{"compound": "YLuSc2O6", "space_group": "No. 187", "method": "SevenNet-0 (machine-learned potential)", "elastic constant C44 [GPa]": 76.04}
{"compound": "Al2AsSb", "space_group": "R3m", "method": "PET-OMat-S (machine-learned potential)", "elastic constant C44 [GPa]": 29.03}
{"compound": "RuCoIrSi6", "space_group": "No. 107", "method": "MACE-MPA-0 (machine-learned potential)", "elastic constant C44 [GPa]": 62.84}
{"compound": "YInGa2O6", "space_group": "No. 164", "method": "MACE-MPA-0 (machine-learned potential)", "elastic constant C44 [GPa]": 98.14, "Poisson's ratio (Hill average)": 0.312, "longitudinal speed of sound in a polycrystal [km/s]": 6.566, "transverse speed of sound in a polycrystal [km/s]": 3.429, "elastic Debye temperature [K]": 493.7}
{"compound": "LiZnBiS4", "space_group": "No. 82", "system": "at 0.5 GPa", "method": "MACE-MPA-0+D3(BJ) (machine-learned potential)", "remark": "doubtful: it relaxed to a cell whose proportions differ from the given one's by over 8%", "elastic constant C44 [GPa]": 22.76, "Poisson's ratio (Hill average)": 0.346, "longitudinal speed of sound in a polycrystal [km/s]": 3.671, "transverse speed of sound in a polycrystal [km/s]": 1.782, "elastic Debye temperature [K]": 213.9}
{"compound": "CdZn5O6", "space_group": "No. 156", "method": "MACE-MPA-0 (machine-learned potential)", "elastic constant C44 [GPa]": 27.15, "Poisson's ratio (Hill average)": 0.370, "longitudinal speed of sound in a polycrystal [km/s]": 5.363, "transverse speed of sound in a polycrystal [km/s]": 2.435, "elastic Debye temperature [K]": 346.7}
{"compound": "RuCoPtCu", "space_group": "No. 99", "method": "SevenNet-0 (machine-learned potential)", "elastic constant C44 [GPa]": 67.07, "Poisson's ratio (Hill average)": 0.390, "longitudinal speed of sound in a polycrystal [km/s]": 4.641, "transverse speed of sound in a polycrystal [km/s]": 1.975, "elastic Debye temperature [K]": 283.6}
{"compound": "In2ScAlN4", "space_group": "I-4", "method": "MACE-MPA-0 (machine-learned potential)", "elastic constant C44 [GPa]": 71.15, "Poisson's ratio (Hill average)": 0.317, "longitudinal speed of sound in a polycrystal [km/s]": 6.125, "transverse speed of sound in a polycrystal [km/s]": 3.171, "elastic Debye temperature [K]": 436.4}
{"compound": "ilmenite-type magnesium metagermanate", "space_group": "No. 148", "method": "PET-MAD-S 1.6+D3(BJ) (machine-learned potential)", "elastic constant C44 [GPa]": 92.44, "Poisson's ratio (Hill average)": 0.256, "longitudinal speed of sound in a polycrystal [km/s]": 8.127, "transverse speed of sound in a polycrystal [km/s]": 4.656, "elastic Debye temperature [K]": 724.2, "experiment": "longitudinal speed of sound = 7.97 km/s (ilmenite structure, polycrystal), transverse speed of sound = 4.21 km/s (ilmenite structure, polycrystal)"}
{"compound": "Pb3C2Ge", "space_group": "P3m1", "method": "PET-MAD-S 1.6 (machine-learned potential)", "elastic constant C44 [GPa]": 25.25, "Poisson's ratio (Hill average)": 0.301, "longitudinal speed of sound in a polycrystal [km/s]": 3.317, "transverse speed of sound in a polycrystal [km/s]": 1.771, "elastic Debye temperature [K]": 207.2}
{"compound": "GaSnTe2", "space_group": "No. 123", "method": "PET-OMat-S (machine-learned potential)", "elastic constant C44 [GPa]": 13.48, "Poisson's ratio (Hill average)": 0.324, "longitudinal speed of sound in a polycrystal [km/s]": 3.282, "transverse speed of sound in a polycrystal [km/s]": 1.676, "elastic Debye temperature [K]": 180.5}
{"compound": "Sn2SSe3", "space_group": "No. 156", "method": "PET-MAD-S 1.6+D3(BJ) (machine-learned potential)", "elastic constant C44 [GPa]": 9.44}
{"compound": "CoPt2Cu", "space_group": "No. 160", "method": "PET-OMat-S (machine-learned potential)", "elastic constant C44 [GPa]": 59.69, "Poisson's ratio (Hill average)": 0.322, "longitudinal speed of sound in a polycrystal [km/s]": 4.463, "transverse speed of sound in a polycrystal [km/s]": 2.289, "elastic Debye temperature [K]": 318.2}
{"compound": "Cd6HgTe7", "space_group": "R3m", "method": "Stillinger-Weber (force field)", "elastic constant C44 [GPa]": 17.32, "Poisson's ratio (Hill average)": 0.305, "longitudinal speed of sound in a polycrystal [km/s]": 3.317, "transverse speed of sound in a polycrystal [km/s]": 1.756, "elastic Debye temperature [K]": 180.5}
{"compound": "spinel MgV2O4", "space_group": "Fd-3m", "method": "PBEsol", "remark": "not the ground state", "elastic constant C44 [GPa]": 70.88, "largest spin moment on one atom [μB]": 1.396, "Poisson's ratio (Hill average)": 0.369, "longitudinal speed of sound in a polycrystal [km/s]": 7.435, "transverse speed of sound in a polycrystal [km/s]": 3.386, "elastic Debye temperature [K]": 521.1, "experiment": "ordered moment = 0.47 μB (for V, the component along c, at a low temperature, by neutron diffraction, on a single crystal)"}
{"compound": "fcc iridium", "space_group": "No. 225", "method": "PBE", "elastic constant C44 [GPa]": 254.8, "experiment": "C44 = 256 GPa (fcc, 298 K)"}